DFT-PBE gives SiSn (P63mc) (remark: doubtful: the gap is so narrow that the bands may be crossed or inverted) a calculated electronic band gap of 0.11 eV. HSE06@PBE predicts that rhombohedral Ba2BiTaO6 (uniaxial strain ε = +2% along [1-100]) (remark: doubtful: the cells may differ in a second way, such as a distortion that only some of them made, so their differences needn't come from the stated change) has a calculated minimum vertical band gap of 3.627 eV. As measured, Ba2BiTaO6 (R-3) has a band gap of 3.2 eV (film, 40 nm, optical absorption). DFT-r2SCAN predicts that W3Mo (No. 166) (under biaxial strain of +2% in the (0001) plane) has a volume of 16.3 A^3/atom. DFT-PBE gives Co2GaAl (P4/mmm) (+1.6% biaxial strain in the (100) plane) a lowest optical-branch frequency at the BZ center (negative for an imaginary mode) of 176.2 cm-1. CHGNet 0.3.0 (machine-learned potential) predicts that GaAs (P63/mmc) has an isotropic shear modulus μ (Hill approximation) of 5.85 GPa, a VRH-averaged elastic modulus E of 16.74 GPa, a total energy per atom referenced to the zinc-blende (B3) structure of 204.6 meV/atom, a Voigt-Reuss-Hill Poisson ratio ν_VRH of 0.431, a longitudinal wave velocity of the polycrystalline aggregate of 2.862 km s⁻¹ and a speed of sound (shear waves, polycrystal) of 0.995 km s⁻¹. Experimentally, GaAs (F-43m) has a shear modulus of 46.6 GPa, a Poisson's ratio of 0.23, a longitudinal speed of sound of 5.12 km/s and a transverse speed of sound of 3.35 km/s (300 K). Experimentally, GaAs (zincblende, F-43m) has a Young's modulus of 120 GPa. rVV10 predicts that Mn2PdAu (No. 225) (remark: not the ground state) has a ΔHf of -0.03 eV/atom. DFT-HSE06 gives ScAl3N4 (No. 215) (at the lattice parameters of GaAl3N4) a calculated electronic band gap of 4.56 eV. rev-vdW-DF2 predicts that MnBi2P2I2 (No. 166) (under biaxial strain of -0.5% in the (0001) plane) has a volume of 27.5 A^3/atom.